| Compound | Space group | System | Theory | Remark | Result | expt. |
|---|---|---|---|---|---|---|
| 4H-germanium | #194 | under biaxial strain of +3.6% in the (112̄0) plane, other dimensions fixed | Tersoff (force field) | - | frequency of the lowest Γ-point optical mode (negative values denote imaginary frequencies) 73.45 cm-1 | - |
| manganese aluminum | #221 | ε_biax = +1% in the (111) plane | SevenNet-l3i5 (machine-learned potential) | - | energy difference ΔE with respect to the unstrained lattice 1.932 meV per atom; half-trace of the in-plane stress tensor (compression negative) 2.344 GPa | - |
| HRhTe2 | Pmn21 | - | DFT (r2SCAN) | doubtful: it includes the strain energy of another functional's geometry | formation enthalpy -0.2 eV/atom | - |
| vanadium(IV) oxide | #225 | at the lattice parameters of CrO₂ | LDA+U | - | electronic DOS in a window of about ±0.2 eV centered on the Fermi energy 0.574 states/eV per atom; ⟨v_F⟩ 1.952 10⁵ m/s; spin polarization around the Fermi energy 93.59 %; maximum atom-resolved spin moment 1.233 μ_B | - |
| rhombohedral lanthanum iron oxide | #167 | - | HSE12 | - | net spin moment 1.0 μB per atom | LaFeO3 (orthorhombic perovskite, Pnma): saturation moment per atom 0.0088 μB (single crystal, in a saturating field, weak ferromagnetic moment of canted antiferromagnet) |
| YScAl4 | F-43m | - | r2SCAN+D3(BJ) | - | electronic DOS in a window of about ±0.2 eV centered on the Fermi energy 0.580 states/eV per atom | - |
| Ba₂ZnSeO₆ | #225 | - | AM05 | - | polycrystalline shear modulus in the Voigt-Reuss-Hill approximation 55.46 GPa; Hill Young's modulus E_H 145.2 GPa; elastic stiffness constant C11 160.2 GPa; elastic stiffness constant C12 109.5 GPa; elastic stiffness constant C44 93.00 GPa; Poisson's ratio (Voigt–Reuss–Hill average) 0.309 | - |
| rock-salt hafnium(III) nitride | - | ε_biax = +2% in the (111) plane | DFT-PBEsol | - | phonon-limited basal-plane resistivity at room temperature 12.31 μΩ-cm; phonon-induced electrical resistivity in the c direction at room temperature 12.16 μΩ-cm; λ_e-ph 0.743; 300 K electron mean free path 5.670 nm | unstrained HfN (Fm-3m): resistivity 33 μΩ cm (295 K, handbook value) |
| RhPS | P213 | - | DFT-PBEsol | - | polycrystalline shear modulus in the Voigt-Reuss-Hill approximation 114.3 GPa; Hill Young's modulus E_H 284.5 GPa; elastic stiffness constant C11 398.4 GPa; elastic stiffness constant C12 78.88 GPa; elastic stiffness constant C44 91.16 GPa | - |
| magnesium monosulfide | #136 | - | DFT (LDA) | - | frequency of the lowest Γ-point optical mode (negative values denote imaginary frequencies) 38.44 cm-1 | - |
| In₃GaAlN₅ | #160 | ε_biax = -3% in the (101̄0) plane | evGW0@r2SCAN | - | calculated band-gap energy 1.0 eV | - |
| Nb₃CuAu₂Zn₆ | #65 | - | DFT-PBEsol | - | volume per atom 15 Å^3/atom | - |
| AgCNS | #58 | under biaxial strain of +1.5% in the (001) plane, other dimensions fixed | DD-RSH-CAM | - | calculated band-gap energy 5.0 eV | AgCNS (C2/c): band gap 3.4 eV (powder, nanostructure, diffuse reflectance) |
| BaCaBeSb₂ | #36 | 1 GPa | DFT-PBEsol | without LO-TO splitting | ω_max(Γ) 375 cm-1 | - |
| MgCdZnO₃ | #11 | - | PET-OMAD-S (machine-learned potential) | - | frequency of the lowest Γ-point optical mode (negative values denote imaginary frequencies) 90.04 cm-1; directionally averaged lattice thermal conductivity κ_L at room temperature 2.635 W/mK; mean κ_lat of the monoisotopic crystal at room temperature 2.650 W/mK | - |
| Mg3Zn3S2Te4 | P3m1 | on the lattice of Cd3Zn3S2Te4 | AM05 | - | calculated band-gap energy 0.5 eV | - |